{"compound": "zinc-blende GeSi", "space_group": "F-43m", "method": "evGW0", "computed energy gap [eV]": 1.30, "expt.": "Si0.5Ge0.5 (alloy, amorphous): optical gap = 1.43 eV (film, hydrogenated a-Si,Ge:H, about 50 at.% Ge, magnetron sputtered, Tauc plot)"}
{"compound": "Pr24Mg7Bi", "space_group": "P4/mmm", "system": "pH: 7", "method": "a Pourbaix diagram (r2SCAN, with tabulated energies of ions and oxides)", "Gibbs free energy relative to the stable Pourbaix phases at 1.23 V and pH 7 [eV atom⁻¹]": 8.84, "fraction of non-O, non-H atoms dissolved or released as gas at pH 7 and 1.23 V [%]": 100, "Pilling–Bedworth ratio for the O-containing solids formed at pH 7 and 1.23 V": 0.0}
{"compound": "Ga7Te10", "space_group": "R32", "method": "r2SCAN with spin-orbit coupling", "r2SCAN spin splitting at the conduction band minimum [meV]": 31, "coefficient of the k-linear term in the conduction-band-edge spin splitting calculated with r2SCAN [eV Å]": 0.39, "Rashba-like share of the spin pattern at the bottom of the conduction band (r2SCAN meta-GGA) [%]": 3, "proportion of conduction band edge spin polarization along one axis, r2SCAN meta-GGA [%]": 75, "overall weight of one spin axis in the CB-edge spin texture with the r2SCAN meta-GGA [%]": 36, "r2SCAN VBM valley splitting [meV]": 0.000}
{"compound": "MgMoN2", "space_group": "P63/mmc", "method": "DFT-HSE06", "computed smallest direct gap [eV]": 2.38, "computed band-gap energy (incl. SOC) [eV]": 1.26}
{"compound": "Pb2Cu4CdZnS8", "space_group": "P-42m", "method": "DFT-HSE06", "computed energy gap [eV]": 0.00}
{"compound": "Al2BiP", "space_group": "I-42d", "system": "Pt on Al's site", "method": "r2SCAN+rVV10, against HSE06's band edges", "E_A − E_V [eV]": 1.02, "distance of the deepest charge transition level from the closer band edge [eV]": 0.44}
{"compound": "Zr3GeO8", "space_group": "I-42m", "method": "G0W0@r2SCAN", "computed electronic energy gap E_g in the G0W0 approximation [eV]": 6.15}
{"compound": "Bi6TeO12", "space_group": "R-3", "method": "G0W0@r2SCAN (with r2SCAN's spin-orbit coupling added)", "computed direct QP gap (G₀W₀+SOC) [eV]": 3.80, "computed energy difference between the lowest direct and fundamental quasiparticle gaps (G₀W₀ including spin–orbit coupling) [eV]": 0.24}
{"compound": "Co2TaAl", "space_group": "Fm-3m", "system": "(211) slab", "method": "DFT-r2SCAN", "electron work function [eV]": 4.07}
{"compound": "K2S2O6", "space_group": "P321", "method": "DFT-r2SCAN", "heat of formation [eV atom⁻¹]": -1.78, "expt.": "formation enthalpy = -1.794 eV/atom (298 K)"}
{"compound": "Ca2Mn3O8", "space_group": "C2/m", "method": "HSE06, on the structure from r2SCAN, of the electrons alone, at long wavelengths", "Δn": 0.466, "refractive index": 2.202}
{"compound": "LaNiCd", "space_group": "P-62m", "method": "DFT-r2SCAN", "average surface energy of the equilibrium crystal shape [J m-2]": 0.98, "area fraction of the dominant facet family in the Wulff shape [%]": 45, "Wulff shape flatness": 1, "elongation of the equilibrium crystal habit": 1.01, "degree of sphericity of the equilibrium crystal habit": 0.96, "E_f of a 5 nm nanoparticle [eV atom⁻¹]": -0.150}
{"compound": "AuBr3", "space_group": "P21/c", "method": "r2SCAN+rVV10", "heat of formation [eV atom⁻¹]": -0.17}
{"compound": "Ti2P5O16", "space_group": "P2/c", "method": "DFT-r2SCAN", "remark": "the magnetic order is undecided", "magnetization M [μB per atom]": 0.04}
{"compound": "CaRh2O4", "space_group": "Pnma", "system": "compare: elements", "method": "DFT-PBEsol", "V_0 (PBEsol) [Å³ per atom]": 10.64, "E_f (PBEsol) [eV atom⁻¹]": -1.496, "expt.": "volume = 10.48 Å³/atom (diffraction)"}
{"compound": "Hg2InBr", "space_group": "Cmcm", "system": "(130) slab", "method": "r2SCAN+rVV10", "specific surface energy [J m-2]": 0.33}
{"compound": "Nb4ZnSi", "space_group": "P4/mcc", "method": "DFT-r2SCAN", "average volume per atom [Å³ per atom]": 16.5}
{"compound": "Ti3Re2Sn", "space_group": "P4/mmm", "system": "(001) surface", "method": "DFT-r2SCAN", "specific surface energy [J m-2]": 1.36}
{"compound": "Ni5Cu7", "space_group": "Cmmm", "system": "(010) surface", "method": "DFT-r2SCAN", "electron work function [eV]": 4.51}
{"compound": "YGeSi", "space_group": "Cmcm", "system": "(151) slab", "method": "DFT-r2SCAN", "electron work function [eV]": 3.44}
{"compound": "Sc2ZrOs2Cd", "space_group": "P4/mmm", "method": "DFT-r2SCAN", "surface energy of the most stable facet and termination [J m-2]": 0.96, "WF of the most easily formed facet in its most stable termination [eV]": 3.07}
{"compound": "Cd2TeSe", "space_group": "I-42d", "method": "DFT-HSE06", "heat of formation [eV atom⁻¹]": -0.67}
{"compound": "Ni6GeO8", "space_group": "Fm-3m", "method": "r2SCAN+U", "mass density [g cm⁻³]": 6.31, "formation energy with respect to competing phases [meV/atom]": 10}
{"compound": "SrZn15V16O48", "space_group": "P1", "method": "r2SCAN+U", "remark": "the magnetic order is undecided", "magnetization M [μB per atom]": 0.20}